Simulation summary

DFT-LDA gives a neutral silicon monovacancy (VSi) (next to 4 Si) in Ge<sub>3</sub>Si<sub>5</sub> [Amm2, No. 38] (under +4.5% of biaxial strain in the (001) plane, 32-atom cell, Ge-rich) (remark: doubtful: it includes the strain energy of another functional's geometry) a formation energy of 3.63 eV.

DFT (PBE) predicts that a (0001) slab of D019 Ti<sub>3</sub>Sn [P6<sub>3</sub>/mmc, No. 194] (4.8 Å film) has a density of states within about 0.2 eV of the Fermi level of 2.054 states/eV per atom.

PW91 gives a (001) slab of TiO<sub>2</sub>(B) [C2/m, No. 12] (12.5 Å film) (remark: doubtful: it includes the strain energy of another functional's geometry) a surface energy of 0.46 J/m2. Experiment gives TiO2 (rutile, P42/mnm) a mean surface energy of 2.2 J/m² (surface enthalpy).

DFT (PBE) gives the (11-20) surface of Fe2VN3 [P3m1] (6.0 Å film) (remark: doubtful) a work function of 4.61 eV.

vdW-DF-C09 gives Hf<sub>5</sub>GeN<sub>8</sub> [R-3m, No. 166] a mean electron effective mass of 0.25 m_e.

DFT (PBEsol) gives a (11-20) slab of BeMgO<sub>2</sub> [P3m1, No. 156] (4.5 Å film) (remark: doubtful: it includes the strain energy of another functional's geometry) a surface energy of 1.23 J/m2.

DFT (PBEsol) predicts that a neutral hafnium monovacancy (VHf) in Hf<sub>2</sub>S [P6<sub>3</sub>/mmc, No. 194] (24-atom cell) has a density of states within about 0.4 eV of the Fermi level of 0.521 states/eV per atom.

DFT (PBEsol) gives a (11-20) slab of Ga<sub>2</sub>NP [R3m, No. 160] (3.5 Å film) a calculated band gap of 2.38 eV.

DFT (PBEsol) predicts that a neutral arsenic monovacancy (VAs) in cubic BAs [F-43m, No. 216] (32-atom cell) has a mean outward shift of the defect site's first shell of neighbours of 0.105 Å and a largest shift of a host atom of 0.105 Å.

DFT (PBEsol) gives Ti<sub>3</sub>NbCN<sub>3</sub> [R3m, No. 160] a density of states within about 0.4 eV of the Fermi level of 0.376 states/eV per atom.

r2SCAN+rVV10 predicts that a neutral bismuth monovacancy (VBi) in rhombohedral BiFeO<sub>3</sub> (40-atom cell) has a net spin moment of the cell of 1 μB and a largest spin moment on one atom of 3.734 μB.

DFT (PBEsol) predicts that the (100) surface of MnP [Pnma] (7.7 Å film) has a mean distance to the nearest neighbour of 2.264 Å, a distance between the film's outermost nuclei of 7.011 Å and a shortest distance between two atoms of 2.257 Å.

DFT (PBEsol) gives a (100) slab of rutile GeO<sub>2</sub> (11.1 Å film) a surface energy of 1.11 J/m2.

PBE+D3(BJ) predicts that a sheet of β-GaS [P63/mmc] (3 layers) has a cleavage energy of 0.29 J/m2.

DFT (PBEsol) predicts that a (001) slab of TiGeO<sub>4</sub> [P2<sub>1</sub>/c, No. 14] (4.9 Å film) has an electron affinity of 4.70 eV.

PBE+D3(BJ) predicts that a 2D sheet of rhombohedral MoS<sub>2</sub> (2 layers) (remark: doubtful) has an ionization energy of 5.41 eV. In the lab, MoS2 (2H monolayer, P63/mmc) shows an ionisation energy of 6.02 eV (monolayer, UPS).

DFT (PBEsol) gives Mg<sub>2</sub>Cd<sub>2</sub>HgTeSe<sub>4</sub> [C2, No. 5] a highest zone-centre vibration of the computed cell of 277.7 cm⁻¹ and an energy of mixing from Mg2Cd2HgTe5 and Mg2Cd2HgSe5 in the C2 structure of 13.76 meV/atom.

DFT-LDA predicts that Ir2HgCdO6 [Amm2] (remark: doubtful: it includes the strain energy of another functional's geometry) has a formation energy of -0.90 eV/atom.

LAK gives Si a volume of 20.4 Å³/atom. Experiment gives it a volume of 20.02 Å³/atom (diffraction).

DFT (PBEsol) gives the (001) surface of orthorhombic NiGe [Pnma] (11.5 Å film) a surface energy of 1.70 J/m2.

DFT (PBEsol) gives a neutral In vacancy in InGa3O6 [R3] (40-atom cell) a net spin moment of the cell of 3 μB and a largest spin moment on one atom of 0.309 μB.

HSE06@PBE gives SnGeS<sub>2</sub>Se<sub>2</sub> [Cm, No. 8] a calculated band gap of 0.72 eV.

SevenNet-0 (machine-learned potential) predicts that SnHf3O8 [Immm] has a formation energy of -3.09 eV/atom.

DFT (PBEsol) gives a (111) slab of fluorite-type CoSi<sub>2</sub> [Fm-3m, No. 225] (6.1 Å film) a surface energy of 1.65 J/m2.

DFT (PBEsol) predicts that TiRuO<sub>4</sub> [I4<sub>1</sub>md, No. 109] has a density of states within about 0.4 eV of the Fermi level of 0.464 states/eV per atom, a shear modulus (Hill average) of 97.78 GPa, a Young's modulus (Hill average) of 260.1 GPa, an elastic constant C11 of 522.4 GPa, an elastic constant C12 of 51.74 GPa and an elastic constant C13 of 205.5 GPa.

DFT-LDA gives a (11-20) slab of CdGePAs [R3m, No. 160] (6.2 Å film) a density of states within about 0.2 eV of the Fermi level of 0.326 states/eV per atom.

HSE06 hybrid DFT gives a neutral O vacancy (site 4 of 4) in HfTi2VO8 [Cmm2] (24-atom cell) a net spin moment of the cell of 4 μB and a largest spin moment on one atom of 1.450 μB.

r2SCAN meta-GGA predicts that a nickel dopant on an iron site (NiFe) in γ-NaFeO<sub>2</sub> (1 in 8) has a net spin moment of the cell of 2 μB and a largest spin moment on one atom of 3.808 μB.

r2SCAN meta-GGA gives YAlSc4N6 [Cm] a volume of 11.5 Å³/atom.

SevenNet-0 (machine-learned potential) gives CdMg4O5 [Cm] a volume of 13.1 Å³/atom.

PW91 gives a (11-20) surface slab of ZrWC<sub>2</sub> (about 9 Å thick (on the ordered crystal's own axes), with Mo for the outermost W) a work function of 3.71 eV.

r2SCAN+D3(BJ) predicts that a 2D sheet of 1T-HfS<sub>2</sub> (3 layers) has a cleavage energy of 0.35 J/m2.